With PBE, we obtain for aragonite-type SmBO3 a volume of 12 Å³ per atom. When SmBO3 (P1) is measured, the volume is 11.80 Å³/atom (diffraction).
Calculations on GdPt4In (C2221, orthorhombic) with r2SCAN yield a volume of 18 Å³ per atom.
Calculations on CuNb2Se4 (Pnnm, orthorhombic) with r2SCAN+rVV10 yield a volume of 19 Å³ per atom.
Calculations on ThNi2Sn2 (P4/nmm, tetragonal) with r2SCAN yield a volume of 20 Å³ per atom.
With r2SCAN+U, we obtain for Ca3Co5O10 (Cm) a volume of 11 Å³ per atom.
With HSE06+D3, we obtain for PtBTe3 (R-3, rhombohedral) a volume of 21 Å³ per atom.
With r2SCAN, we obtain for CuCo2VS4 (Cmm2) a volume of 19 Å³ per atom.
With r2SCAN+rVV10, we obtain for YSc(OH)6 (R-3) a volume of 9 Å³ per atom.
Calculations on RbBi2F7 (C2/m, monoclinic) with r2SCAN+rVV10 yield a volume of 15 Å³ per atom.
With r2SCAN+D4, we obtain for Sb2OS2 (P-1, triclinic) a volume of 21 Å³ per atom.
Calculations on hP6-WB2 with PBE yield a volume of 10 Å³ per atom. As measured, WB2 (P6/mmm) has a volume of 8.03 Å³/atom (diffraction).
Calculations on K3CoAs2 (Ibam) (no spin) with r2SCAN yield a volume of 30 Å³ per atom.
Calculations on CoHfF6 (P-1, triclinic) with r2SCAN+U yield a volume of 11 Å³ per atom.
Calculations on HgBr2 (Cmc21) with r2SCAN+D4 yield a volume of 33 Å³ per atom. Experiment gives HgBr2 (Cmc21) a volume of 32.73 Å³/atom (diffraction).
With r2SCAN, we obtain for SrMgTiO4 (Pnma, orthorhombic) a volume of 12 Å³ per atom.
Calculations on MnS (Pbcm, orthorhombic) with r2SCAN yield a volume of 24 Å³ per atom. As measured, MnS (F-43m) has a volume of 21.95 Å³/atom (diffraction).
Calculations on NaPO3 (P212121) with HSE06 yield a volume of 14 Å³ per atom. In experiments on NaPO3 (P21/c), the volume is 13.00 Å³/atom (diffraction).
Calculations on InI (Cmcm, orthorhombic) with PBE yield a volume of 39 Å³ per atom. When it is measured, the volume is 37.35 Å³/atom (diffraction).
With r2SCAN, we obtain for NaAuCO3 (Pnma, orthorhombic) a volume of 14 Å³ per atom.
With r2SCAN, we obtain for 2H-NbS2 (P63/mmc) a volume of 21 Å³ per atom.
With r2SCAN, we obtain for Ni12H (P-3m1, trigonal) a volume of 10 Å³ per atom.
Calculations on Ba2Sn (Fm-3m, cubic) with r2SCAN yield a volume of 50 Å³ per atom.
Calculations on ScNiSi (P63/mmc) with r2SCAN yield a volume of 15 Å³ per atom. Experiment gives ScNiSi (Pnma) a volume of 14.81 Å³/atom (diffraction).
With rev-vdW-DF2, we obtain for KBe4AsSe3 (Amm2, orthorhombic) a volume of 21 Å³ per atom.